DFT results

NiRhHg<sub>4</sub> (P4/mmm); DFT-r2SCAN; cell volume per atom 20.4 A^3/atom
Li<sub>4</sub>Sr<sub>3</sub>Ge<sub>2</sub>N<sub>6</sub> (C2/m); HSEsol; cell volume per atom 12.7 A^3/atom [experimental value: volume = 12.94 Å³/atom (diffraction)]
MgCr<sub>2</sub>SiO<sub>6</sub> (P-1); r2SCAN+U; cell volume per atom 9.9 A^3/atom
Ba2SrCl6 (P-6); r2SCAN+rVV10; cell volume per atom 27.7 A^3/atom